DFT results

Fe5RhPt2 (space group I4/mmm) by GGA-PBEsol → net magnetization 1.8 μB per atom
Cs2NaScCl6 double perovskite (space group Fm-3m), +2% biaxial strain in the (001) plane, other dimensions held by rSCAN (remark: doubtful: the result may have an error that comes from the set-up or the analysis) → conduction-band effective mass 3.30 m_e
rhombohedral intermetallic Na2K2ZnBi2 (space group R-3m, no. 166) by HSE → formation enthalpy -0.4 eV per atom
trigonal HfNbCGe (space group P-3m1, no. 164) by r²SCAN → crystal density 9.825 g/cm3, mean nearest-neighbour distance 2.367 Å, a 3.268 Å, c 13.01 Å, mean bond length between the Ge site and its 12 nearest neighbours 3.026 Å
Sc6RuSe2 (space group P-62m), at 12 GPa by HSE → computed Eg 0.0 eV
trigonal ZrHfSnSe6 (zirconium hafnium tin selenide) (space group P3m1, no. 156) by DFT-LDA → mean atomic volume 24 Å³/atom
hexagonal intermetallic SrPdGa (space group P-62m, no. 189) by MS0 → computed Eg 0.0 eV
orthorhombic Sr3ZrTiRuO9 (space group Amm2, no. 38) by r²SCAN → computed Eg 0.0 eV
rhombohedral PdSe (palladium selenide) (space group R-3m, no. 166) by DFT-LDA → mean atomic volume 18 Å³/atom [experiment: PdSe (P42/mbc): volume 19.50 Å³/atom (153 K, diffraction)]
Ba3MoSe6 (space group C2/m) by GGA-PBEsol → reflectance at 589 nm 22.50 %, extinction coefficient at 589 nm 1.129, n at 193 nm 1.697, extinction coefficient at 193 nm 1.719
tetragonal intermetallic Mg2TiCd (space group P4/mmm, no. 123) by MACE-MPA-0 (machine-learned potential) → formation enthalpy 0.0 eV per atom
cubic LaCu3O4 (lanthanum copper oxide) (space group Pm-3n, no. 223), at 8 GPa by r²SCAN → mean atomic volume 11 Å³/atom
tetragonal intermetallic ZnAu (space group P4/mmm, no. 123), on the lattice of TaAu by PET-OMat-S (machine-learned potential) → elastic modulus C44 3.98 GPa, Voigt-Reuss-Hill Poisson ratio ν_VRH 0.455, vL (polycrystal) 2.562 km/s, S-wave velocity of the polycrystalline material 0.740 km/s, elastic Debye temperature θD 96.60 K
tetragonal intermetallic NiPtRu6 (space group P4/nmm, no. 129) by r²SCAN → average DOS within approximately ±0.4 eV of the Fermi level 1.124 states/eV per atom
cubic intermetallic NbMoRuCo (space group F-43m, no. 216), +2.4% uniaxial strain along [111] by PBEsol+DMFT → computed Eg 0.0 eV
monoclinic In4NP2As (space group Pm, no. 6), -2% biaxial strain in the (100) plane by SG4 → mean atomic volume 22 Å³/atom
tetragonal ordered CsCd0.5Zn0.5F3 (space group I4/mmm, no. 139) by GGA-PBEsol → mean atomic volume 16 Å³/atom
tetragonal MgWO4 (magnesium tungsten oxide) (space group I4_1/a, no. 88) by GGA-PBEsol → lowest zone-center optical phonon frequency (negative if imaginary) 75.18 1/cm, orientationally averaged electronic relative permittivity εr,∞ 4.435, directionally averaged long-wavelength refractive index 2.106, extraordinary minus ordinary refractive index 0.035 [experiment: MgWO4 (P2/c): refractive index 1.988 (at 633 nm, least principal value, prism coupler)]
monoclinic S2As2O9 (space group P2_1/c, no. 14), at 2 GPa by HSE12 (remark: doubtful: the result may have an error that comes from the set-up or the analysis) → conduction-band effective mass 1.56 m_e
CaZnAsI (space group R-3m), +5.4% shear strain between [1-100] and [0001] by HSE06+D3(BJ) → computed Eg 1.5 eV
hexagonal Y2Co6Al3B (yttrium cobalt aluminum boride) (space group P-6m2, no. 187) by HSE (remark: doubtful) → net magnetization 0.7 μB per atom
orthorhombic tridymite (SiO2) (space group C222_1, no. 20) by HISS (remark: doubtful) → directional harmonic mean hole mass ⟨1/mh*⟩⁻¹ 2.072 m_e
rhombohedral AuRhO2 (gold rhodium oxide) (space group R-3m, no. 166), +1.8% shear strain between [1-100] and [0001] by SCAN0 → median of the energy distribution of optical transitions 6.053 eV
trigonal RbCrS2O8 (space group P-3, no. 147), +3.6% shear strain between [0001] and [1-100] by TASK → highest spin moment of any atom 3.030 μ_B
tetragonal TiCrN (titanium chromium nitride) (space group P4/nmm, no. 129) by HSE → average DOS within approximately ±0.2 eV of the Fermi level 0.387 states/eV per atom, isotropic shear modulus μ (Hill approximation) 179.8 GPa, polycrystalline Young's modulus (Hill) 447.8 GPa, elastic modulus C11 561.7 GPa, elastic modulus C12 159.9 GPa, elastic modulus C13 171.6 GPa
tetragonal intermetallic TiNb4 (space group I4/m, no. 87), on the lattice of TiMo4 by AM05 → average DOS within approximately ±0.2 eV of the Fermi level 1.435 states/eV per atom
monoclinic GaAl5P4As2 (space group Cm, no. 8), +2% biaxial strain in the (001) plane by DFT-LDA → mean atomic volume 21 Å³/atom
rhombohedral ordered Cd0.375Hg0.125Zn0.5Te (space group R3m, no. 160) by GGA-PBEsol → mean atomic volume 31 Å³/atom
A15 Ta3Au, -1% biaxial strain in the (111) plane by OFR2 → average DOS within approximately ±0.2 eV of the Fermi level 1.430 states/eV per atom
cubic TlYbF3 (thallium ytterbium fluoride) (space group Pm-3m, no. 221) by HLE17 → conduction-band effective mass 0.55 m_e
matlockite-type CaFCl, -2.4% biaxial strain in the (001) plane by PET-OMAD-S (machine-learned potential) (remark: without LO-TO splitting) → highest optical phonon frequency at Γ 354 1/cm
tetragonal TaAsSe (space group P4/nmm, no. 129) by GGA-PBEsol → average DOS within approximately ±0.2 eV of the Fermi level 0.715 states/eV per atom